Formula, Functional, Bulk modulus [GPa], expt.
orthorhombic iron tetraboride, SevenNet-0 (machine-learned potential), 200, "bulk modulus = 252 GPa (orthorhombic Pnnm, 300 K, single crystal X-ray diffraction in diamond anvil cell)"